First-principles data

PBE run on Na4SnO4 [P-1] finished: cell volume per atom = 15.6 Å^3/atom; vs observed: volume 15.05 Å³/atom (293 K, diffraction)
r2SCAN+rVV10 run on rhombohedral Fe₄GeTe₂ [R3̄m, No. 166] finished: cell volume per atom = 19.4 Å^3/atom
r2SCAN+U run on CoTaO4 [P2/c] finished: cell volume per atom = 10.0 Å^3/atom
r2SCAN run on hexagonal AuBaSi [P6₃/mmc, No. 194] finished: cell volume per atom = 27.2 Å^3/atom
r2SCAN+U run on tetragonal FeLaO₄ [I4₁/amd, No. 141] finished: cell volume per atom = 15.0 Å^3/atom
PBE run on rhombohedral B₂Dy₂Ir₅ [R3̄m, No. 166] finished: cell volume per atom = 15.2 Å^3/atom
r2SCAN+U+rVV10 run on dittmarite-type KNiPO₄·H₂O finished: cell volume per atom = 10.5 Å^3/atom
r2SCAN+rVV10 run on orthorhombic CuK₂S₄Ta [Fddd, No. 70] finished: cell volume per atom = 25.6 Å^3/atom
PBE run on cubic EuGa [Pm3̄m, No. 221] finished: cell volume per atom = 26.3 Å^3/atom; vs observed: EuGa (P-1): volume 27.53 Å³/atom (diffraction)
r2SCAN+U run on orthorhombic LiMnO₅Pd₃ [F222, No. 22] finished: cell volume per atom = 11.8 Å^3/atom
r2SCAN run on monoclinic silver trifluoride [C2/c, No. 15], ISPIN = 1 finished: cell volume per atom = 14.5 Å^3/atom
r2SCAN run on orthorhombic GdIrSi [Pnma, No. 62] finished: cell volume per atom = 18.2 Å^3/atom
r2SCAN+D4 run on Bi2Cu3Te3I3 [P31m] finished: cell volume per atom = 32.0 Å^3/atom
r2SCAN run on triclinic Cu₂O₆TcZn [P1̄, No. 2] finished: cell volume per atom = 11.4 Å^3/atom
r2SCAN run on BaAl2O(BO3)2 [Cm] finished: cell volume per atom = 14.7 Å^3/atom
r2SCAN run on monoclinic Be₃Si₃Ti₄ [P2₁/m, No. 11] finished: cell volume per atom = 13.1 Å^3/atom